DFT results

HISS predicts that Zr2Pd3NiAl2 (space group P3m1) has a density of states within about 0.2 eV of the Fermi level of 0.474 states/eV per atom. As measured, MoSe1.5Te0.5 (alloy, P63/mmc) has an optical gap of 1.42 eV (1 layer, photoluminescence peak). HSEsol predicts that a free-standing 2D crystal of ordered MoSe1.5Te0.5 (space group Pm) (layer number N = 1) has a computed smallest direct gap of 0.489 eV. DFT-HSE06 predicts that a (100) film of Ba2CdB2O6 (about 8 Å thick) has an electron affinity of 1.03 eV. DFT-HSE06 gives a neutral iron-on-boron antisite (Fe_B) (site 1 of 3) in HfFeB4 (space group Cmmm) (24-site supercell, all Δμ = 0 relative to the elemental phases) (remark: doubtful: it includes the strain energy of another functional's geometry) a defect formation energy of 4.81 eV. DFT-PBEsol gives the (110) surface of Ta3Ru4Al (space group P4/mmm) (10.8 Å film) a computed band gap of 0.00 eV. DFT-HSE06 gives Ga substituting for In in PdCu4In (space group F-43m) (1 in 4) a substitution energy of 0.43 eV. DFT-r2SCAN predicts that the (010) surface of TaW2Mo (space group Imm2) (6.7 Å film) has a work function of 4.80 eV. DFT-PBEsol gives the (001) surface plane of Mn2Zn5 (space group C2/c) (10.2 Å thick layer) (remark: not the ground state) a net moment of 0.88 μB per atom. DFT-PBEsol gives a copper substitutional on silicon (Cu_Si) in X1-lutetium oxyorthosilicate (1 of 4 replaced) a net spin moment of the cell of 3 μB and a largest spin moment on one atom of 0.960 μB. rVV10 predicts that a free-standing 2D crystal of Mg2Ga2S5 (space group P-3m1) (layer number N = 1) has a hole mass (harmonic mean over directions) of 0.566 m_e. DFT-PBEsol gives Y2TeSe (space group P4mm) a density of states within about 0.4 eV of the Fermi level of 0.510 states/eV per atom. DFT-HSE06 predicts that a neutral vacant nickel site (Va_Ni) in TiNi2Si6 (space group P-3m1) (36-site supercell, all Δμ = 0 relative to the elemental phases) (remark: doubtful: it includes the strain energy of another functional's geometry) has a defect formation energy of 2.44 eV. r²SCAN+rVV10 gives Bi substituting for Pb in NaHgPbSb (space group F-43m) (25% Bi) (remark: doubtful) a net spin moment of the cell of 0.109 μB and a largest spin moment on one atom of 0.010 μB. DFT-PBEsol gives the (110) surface plane of magnesium tin nitride (space group I-42d) (8.5 Å thick layer) an ionization potential of 5.18 eV. PET-OMat-S (machine-learned potential) predicts that AgCu2Al2 (space group P4/mbm) has a volume of 14.5 Å³ per atom. r²SCAN+rVV10+SOC gives a neutral vacant copper site (Va_Cu) (next to 2 Cu and 6 Sn) in AuCu6Sn5 (space group Pm) (24-site supercell, all Δμ = 0 relative to the elemental phases) (remark: doubtful: it includes the strain energy of another functional's geometry) a defect formation energy of 0.59 eV. r²SCAN+SOC predicts that a magnesium substitutional on iridium (Mg_Ir) in L12 NbIr3 (1 of 24 replaced) has a density of states within about 0.4 eV of the Fermi level of 0.417 states/eV per atom. rMS-RPBEl predicts that the (100) surface plane of CrIr (space group Pmma) (10.4 Å thick layer) (remark: doubtful: it includes the strain energy of another functional's geometry) has a surface energy of 2.74 J/m². optB88-vdW predicts that a neutral sulfur-on-selenium antisite (S_Se) in MgPbSSe (space group P-6m2) (32-site supercell, all Δμ = 0 relative to the elemental phases) (remark: doubtful: it includes the strain energy of another functional's geometry) has a defect formation energy of -0.46 eV. DFT-PBEsol gives the (100) surface of Nb3W4Mo4 (space group C2/m) (14.3 Å film) a work function of 4.37 eV. rMS-RPBEl predicts that a potassium substitutional on barium (K_Ba) in BaIrGa6 (space group P4/mmm) (1 of 4 replaced) (remark: doubtful: it includes the strain energy of another functional's geometry) has a substitution energy of 1.90 eV. DFT (LDA) gives a magnesium substitutional on germanium (Mg_Ge) in stannite copper cadmium germanium selenide (space group I-42m) (1 of 5 replaced) (remark: doubtful: it includes the strain energy of another functional's geometry) a substitution energy of -1.05 eV. When bulk Se (hexagonal tellurium structure) is measured, the band gap is 1.8 eV (298 K). DFT-r2SCAN gives the (111) surface of Se (space group Pm-3m) (16.1 Å film) a computed band gap of 0.00 eV. DFT-PBEsol gives Hf substituting for Ti (next to 4 Co, 6 Ti and 4 W) in Ti4WCo3 (space group P4/mmm) (1 in 16) a substitution energy of 0.41 eV. WC gives FeCo4Ga5 (space group P4/mmm) a net moment of 0.01 μB per atom. DFT-PBEsol gives TaNb2Mo3 (space group P4/mmm) an elastic constant C33 of 418.2 GPa, an elastic constant C44 of 73.09 GPa, a Poisson's ratio (Hill average) of 0.330, a longitudinal speed of sound in a polycrystal of 5.692 km/s, a transverse speed of sound in a polycrystal of 2.865 km/s and an elastic Debye temperature of 377.2 K. DFT-PBEsol predicts that Zr8Bi (space group I4/mmm) has a bulk modulus of 99 GPa. DFT-r2SCAN gives the (10-10) surface plane of ZrMoN2 (space group P31m) (10.6 Å thick layer) a surface energy of 3.11 J/m². DFT-PBEsol gives Ti2NiAs (space group P21/m) a bulk modulus of 161 GPa. DFT-PBEsol predicts that a neutral vacant zinc site (Va_Zn) in Sc3Co2Zn3 (space group P-62m) (24-atom supercell) has a density of states within about 0.4 eV of the Fermi level of 0.762 states/eV per atom. rVV10 predicts that a silver substitutional on magnesium (Ag_Mg) in magnesium tetraboride (space group Pnma) (1 of 8 replaced) (remark: doubtful: it includes the strain energy of another functional's geometry) has a substitution energy of 2.27 eV. DFT (LDA) predicts that the (100) surface plane of Cd2HgSSe2 (space group I-4m2) (6.4 Å thick layer) has an electron affinity of 4.70 eV.